At the SevenNet-l3i5 (machine-learned potential) level, NaEuTl2 (P4/mmm) (remark: without LO-TO splitting) shows a highest optical phonon frequency at Γ of 120 cm⁻¹.
At the rev-vdW-DF2 level, 2H-lead diiodide (-1.5% biaxial strain in the (0001) plane) (remark: without LO-TO splitting) shows a highest optical phonon frequency at Γ of 114 cm⁻¹. Experimentally, PbI2 (layered hexagonal, P-3m1) has a highest zone-centre phonon of 94.1 cm⁻¹ (film, 300 K, Raman).
At the PBEsol level, InAlN2 (P3m1) (remark: without LO-TO splitting) shows a highest optical phonon frequency at Γ of 705 cm⁻¹.
According to PET-OMat-S+D3(BJ) (machine-learned potential), a freestanding sheet of tungsten telluride (remark: without LO-TO splitting) has a highest optical phonon frequency at Γ of 247 cm⁻¹.